Computed values

DFT (PBEsol) gives a CsTlClBr(110) slab [No. 99] (film thickness 3.4 Å) an electron affinity (EA) of 1.99 eV. r2SCAN meta-GGA gives In2AlAsSb2 [No. 44] a calculated band gap E_g of 0.42 eV. DFT (PBE) gives a Mg2Cd(001) slab [No. 63] (film thickness 7.6 Å) an average nearest-neighbour interatomic distance of 3.075 Å, a distance between the top and bottom atomic planes of the slab of 5.405 Å and a shortest interatomic distance d_min of 3.035 Å. DFT (PBEsol) gives a TaNbW2Si8(010) slab [No. 35] (film thickness 4.0 Å) a workfunction of 4.45 eV. DFT (PBE) predicts that TaNbMo2O8 [P-1] (remark: doubtful: the cell and its end members may not have kept one structure) has a formation energy referenced to the P21/c phases of TaMoO4 and NbMoO4 of -1.239 meV per atom. SCAN gives cubic BAs [No. 216] a calculated band gap E_g of 1.41 eV. Experimentally, it has a band gap of 1.83 eV (zincblende, single crystal, UV-Vis transmission). SevenNet-0 (machine-learned potential) predicts that a neutral vacancy on the O sublattice (site 5 of 5) in Ba3AlNbO7 [No. 107] (24-atom cell, chemical potentials of the pure elements) has a formation enthalpy of 5.03 eV. PBE+D3(BJ) gives substitutional P on the Se site (next to 1 Bi and 2 Sb) in BiSbSe2Te [No. 10] (P doping level: 12.5%) an a-axis lattice constant of 7.157 Å, a b-axis length of 4.102 Å, a c lattice constant of 9.886 Å, a ⟨d⟩ from the doped site to its 3 NNs of 2.703 Å and a change in cell volume per atom of -2.805 %. DFT (PBEsol) predicts that a W3Mo2(010) slab [No. 69] (film thickness 6.7 Å) has a workfunction of 4.58 eV. DFT (PBE) predicts that smithsonite (ZnCO3) [No. 167] has a calculated band gap E_g of 3.73 eV. MACE-MPA-0 (machine-learned potential) gives TaHfCo3Ga [No. 187] a Hill shear modulus of 55.42 GPa, an E_VRH of 151.0 GPa, a stiffness matrix element C11 of 298.0 GPa, a stiffness matrix element C12 of 121.8 GPa, a stiffness matrix element C13 of 139.8 GPa and a stiffness matrix element C33 of 249.8 GPa. optB88-vdW predicts that an Au5CuSn6(10-10) slab [No. 164] (film thickness 11.4 Å) has a DOS near E_F (about ±0.2 eV) of 0.514 states/eV per atom. DFT (PBEsol) predicts that substitutional O on the H site (1-fold site) in LiAlH4 [No. 35] (doped with 12.5% oxygen and biaxially strained by +0.75% in the (110) plane) has a mean separation between the doped site and its nearest neighbour (NN) of 1.788 Å and a change in cell volume per atom of -5.919 %. DFT (PBEsol) predicts that a MgZnF4(100) slab [No. 113] (film thickness 9.5 Å) has a surface energy of 0.80 J m⁻². AM05 gives a WMoSi4(110) slab [No. 12] (film thickness 8.9 Å) a workfunction of 4.86 eV. revPBE+D3(BJ) gives a Ca2Cl3Br(11-20) slab [No. 187] (film thickness 4.7 Å) a calculated min. direct gap of 4.791 eV. DFT (PBEsol) predicts that substitutional Ta on the Mo site (next to 2 S, 1 Se and 3 Te) in a sheet of Mo4SeS3Te4 (1/16 substitution) (remark: doubtful) has an E_vac − E_VBM of 5.68 eV. r²SCANh predicts that substitutional Ge on the Si site in TiSiN2O [No. 9] (1/6 substitution) has a calculated largest energy gap near the Fermi level of 3.652 eV and a calculated HOMO-LUMO energy gap ΔE_HL of 3.652 eV. DFT (PBEsol) gives the (110) surface of BeCo2Si [Fm-3m] (5.6 Å film) a DOS near E_F (about ±0.2 eV) of 0.735 states/eV per atom. r2SCAN meta-GGA gives TiO2-II [Pbcn] a calculated largest energy gap near the Fermi level of 3.067 eV and a calculated HOMO-LUMO energy gap ΔE_HL of 3.067 eV. Experimentally, TiO2 (Pbcn) has a band gap of 3.18 eV (powder, nanostructure, valence-loss EELS and UV-VIS diffuse reflectance). DFT (PBEsol) predicts that a neutral N interstitial defect in bcc Fe (supercell size: 32 atoms) has a largest atomic shift in the host crystal of 0.330 Å. MACE-MPA-0 (machine-learned potential) gives InGaAl2PN3 [No. 6] a volume per atom of 15.6 Å³ per atom. SevenNet-0 (machine-learned potential) predicts that HfTiC [No. 160] has a stiffness matrix element C44 of 21.30 GPa, a Poisson's ratio (Hill) of 0.346, an aggregate compressional wave velocity V_P of 4.606 km/s, a transverse elastic wave velocity in the polycrystal of 2.236 km/s and an elastic Debye temperature θ_D of 301.9 K. DFT (PBE) predicts that substitutional Sb on the Sn site in SnGe7 [No. 38] (1/4 substitution) (remark: doubtful) has a DOS near E_F (about ±0.4 eV) of 0.115 states/eV per atom.